Computed values

crystal	space group	case	experiment	theory	remark	calculated minimum direct band gap [eV]
ZrTiO4	Cmmm	-	ZrTiO4 (alloy, Pbcn): band gap 3.65 eV (diffuse reflectance at room temperature)	hybrid DFT (HSE06)	-	3.718
wurtzite AlN	P63mc	-	band gap 6.3 eV (wurtzite, 298 K)	DFT (LDA)	-	4.611
ordered Ge₀.₃₇₅Si₀.₆₂₅	Cmm2, #35	-	-	PBE0@PBE	-	1.493
ordered LiTa₀.₅Nb₀.₅O₃	R3̄, #148	+1% biaxial strain in the (0001) plane	-	PBE0@PBE	-	5.540
SnPtS₄	P3m1, #156	+1.6% biaxial strain in the (0001) plane	-	PBE0	-	2.806
Ga₂AlP₃	P3m1, #156	-1.2% biaxial strain in the (0001) plane	-	PBE0@PBE	-	3.530
lanthanum lutetium oxide	P3m1, #156	-0.8% biaxial strain in the (0001) plane	unstrained LaLuO3 (perovskite, Pnma): optical gap 5.6 eV	SCAN	-	4.926
AlB3N4	P-6m2	at 1.5 GPa	-	PBEsol+D3	-	2.093
vacancy-ordered double perovskite rubidium hexabromoplatinate	-	on the lattice of K2PtBr6	-	DFT-PBE	-	1.178
wurtzite zinc sulfide	P6₃mc, #186	-	band gap 3.91 eV (2H, 2 K, gap at Gamma)	GLLB-SC	-	3.814
Sr₃Zr₂TiO₉	Cmmm, #65	-	-	PBE0	-	5.222
K2InBiI6	Fm-3m	-	-	DFT-PBEsol	doubtful: the gap is so narrow that the bands may be crossed or inverted	0.058
W2Mo2Se3Te5	P3m1	-	-	rev-vdW-DF2	-	0.432
ScIn₄AlN₆	Cm, #8	+2% uniaxial strain along [100]	-	DFT-PBE	-	0.735
Ba₂ScNbO₆	Pmm2, #25	-	-	WC	-	1.244
4H-silicon carbide	-	-	SiC (cubic, F-43m): smallest direct gap 6.0 eV (300 K)	GW (G0W0 from PBE)	-	4.333
Ga3InO6	R3	-	In0.5Ga1.5O3 (alloy, monoclinic beta-Ga2O3 type (dominant), C2/m): band gap 4.55 eV (film)	SCAN	-	2.514
AgReO4	I41/a	+3.6% biaxial strain in the (100) plane	-	WC	-	2.086
Sc2TeO6	R-3	-	-	DFT (r2SCAN)	-	3.545
CdInGaO4	Imma	-2.25% biaxial strain in the (100) plane, other dimensions held	-	HSE06@PBE	-	2.629
ordered SnS₀.₆Se₁.₄	Cm, #8	+2.25% shear strain between [010] and [100]	-	HSE06@PBE	-	1.271
rock salt barium telluride	-	+3.6% uniaxial strain along [001], other dimensions held	-	hybrid DFT (HSE06)	-	2.574
ordered Au₃Ga₀.₅Al₀.₅F₆	R3̄m, #166	-	-	HSE06@PBE	-	1.067
lanthanum aluminate	P3̄m1, #164	-	LaAlO3 (R-3c): band gap 5.6 eV (single crystal, optical measurement)	AM05	-	2.736
2H-WSSe	-	-	WSSe (alloy, P63/mmc): optical gap 1.77 eV (1 layer, micro-photoluminescence peak)	PBE+D3(BJ)	-	1.720
Cd₂MgS₃	I4̄m2, #119	on the lattice of Cd2MgSe3	-	HSE06@PBE	-	2.277
nickel dioxide	-	2D sheet, +3% biaxial strain in its plane	-	SCAN	-	1.890
InGaAlP₃	P3m1, #156	on the lattice of InGaAlAs3	-	hybrid DFT (HSE06)	-	1.469
InGa5Te6	-	sheet, -1.2% biaxial strain in its plane	-	PBE0@PBE	-	2.711
Be₃NF₃	Pm3̄m, #221	-	-	DFT-PBE	-	6.511
Ge2N2O	Imm2	-	-	GLLB-SC	-	4.500
gallium phosphate	C222₁, #20	-	GaPO4 (P3121): band gap 7.1 eV	B3LYP	-	6.751